Within SevenNet-0 (machine-learned potential), Co2IrRu3Ti2 (Pmm2) (remark: doubtful: it relaxed to a cell whose proportions differ from the given one's by over 8%) is found to have a B_0 of 213 GPa.

BaScAgSe3 (P21/m) was studied in HSE06, where its calculated band gap equals 1.50 eV.

stannite-type ZnCu2GeSe4 (uniaxial [110] strain of +2%) was studied in GAM, where its cell volume per atom equals 24.2 Å^3/atom. Experimentally, unstrained ZnCu2GeSe4 (I-42m) has a volume of 21.73 Å³/atom (diffraction).

Pd3Pt3Y2 (Pmmm) was studied in r2SCAN, where its formation enthalpy equals -0.99 eV/atom.

HgB2GeO6 (R-3) (-2.25% equibiaxial strain in (11-20)) was studied in r2SCAN, where its c-axis lattice parameter equals 15.19 Å, its density equals 6.615 g/cm^3, its average nearest-neighbor distance ⟨d_NN⟩ equals 1.515 Å, its minimum first-shell coordination distance d_min of O equals 1.368 Å, its longest O bond length in the first coordination shell equals 1.376 Å and its (11-20) out-of-plane strain equals 1.720 %.

PtTi2Se6 (C2/m) (at 3 GPa) was studied in r²SCAN+D3(BJ), where its longest Se bond length in the first coordination shell equals 2.539 Å and its ΔV/V_0 equals -6.885 %.

Within HISS, C6H12N2O8 (P-1) (at 6 GPa) is found to have a calculated band gap of 6.01 eV.

Within PBEsol, CuGd2O4 (I4/mmm) is found to have a cell volume per atom of 12.5 Å^3/atom. In experiments on CuGd2O4 (I4/mmm), the volume is 12.75 Å³/atom (diffraction).

Ga2Au3Ni3 (Pmmm) was studied in r2SCAN, where its DOS within ~0.2 eV of E_F equals 0.440 states/eV per atom, its Hill shear modulus equals 43.14 GPa, its E_VRH equals 119.3 GPa, its VRH Poisson's ratio equals 0.383, its polycrystalline longitudinal sound velocity equals 4.106 km s⁻¹ and its transverse acoustic velocity v_T in polycrystalline form equals 1.788 km s⁻¹.

AuCoCl3 (Cmc21) was studied in rev-vdW-DF2, where its formation enthalpy equals -0.37 eV/atom.

Within r2SCAN, ZnNi5Fe2 (I4/mmm) is found to have a net spin moment of 1.03 μB per atom.

Within PET-OMat-S (machine-learned potential), MoWIr4Si2 (P4/mmm) is found to have a B_0 of 282 GPa.